Q: What does DFT-PBEsol give for ZrVMo2N4 (P2/m) (P2/m order with 44% unlike pairs)?
A: The computed E_g is 0.00 eV.

Task: estimate the AK13 result for orthorhombic Ba2 O3 Sr1 (Immm, no. 71) (ordered variant in Imm2).
Answer: computed E_g 3.68 eV

Q: What does hybrid DFT (HSE06) give for tetragonal Cr1 Ir2 Ni9 (P4/mmm, no. 123) (at the lattice parameters of CrFe2Ni9)?
A: The computed E_g is 0.00 eV.

Q: What does TASK give for N (P63/mmc) (+2% biaxial strain in the (0001) plane)?
A: The computed E_g is 8.38 eV.
In the lab, N2 (Pa-3) shows an optical gap of 8.5 eV (film, 6 K, VUV absorption).

Task: estimate the hybrid DFT (HSE06) result for tetragonal Ge1 O8 Zr3 (I-42m, no. 121) (at 1.5 GPa).
Answer: computed E_g 5.78 eV

Q: What does HISS give for triclinic Ag6 Au2 Mn1 (P-1, no. 2) (uniaxially strained by -2% along [100])?
A: The computed E_g is 0.00 eV.

Q: What does HSE03 give for B2 TiCo (remark: doubtful)?
A: The computed E_g is 0.00 eV.
In the lab, TiCo (Pm-3m) shows a band gap of 0 eV (a metal, no gap).

Task: estimate the DFT (r2SCAN) result for monoclinic ordered ZnTe0.25S0.25Se0.5 (Pm, no. 6) (ordered Pm structure with 46% unlike-atom pairs).
Answer: computed E_g 1.32 eV

Q: What does DFT (r2SCAN) give for orthorhombic N3 Nb1 Sr3 (Cmcm, no. 63) (at the lattice parameters of Ca3NbN3)?
A: The computed E_g is 0.90 eV.

Q: What does PBEsol+SOC give for monoclinic I3 O9 Y1 (P21/c, no. 14)?
A: The computed E_g is 3.02 eV.

Q: What does GW (G0W0@r2SCAN) give for Sr3MoO6 (C2/m) (at 20 GPa)?
A: The computed E_g is 4.03 eV.

Q: What does hybrid DFT (HSE06) give for Fe2Co2Pd4As3P (Fmm2) (+1.2% shear strain between [010] and [001])?
A: The computed E_g is 0.00 eV.

Task: estimate the hybrid DFT (HSE06) result for HfTa3Nb4 (Cmmm).
Answer: computed E_g 0.00 eV

Task: estimate the TASK result for rhombohedral Al1 Co1 La2 O6 (R-3, no. 148).
Answer: computed E_g 1.65 eV

Task: estimate the HSEsol result for tetragonal Ge1 Pd4 (P4/nbm, no. 125) (at the lattice parameters of Au4Ge).
Answer: computed E_g 0.00 eV

Q: What does TPSS give for O (I4/mmm) (at 2 GPa)?
A: The computed E_g is 0.00 eV.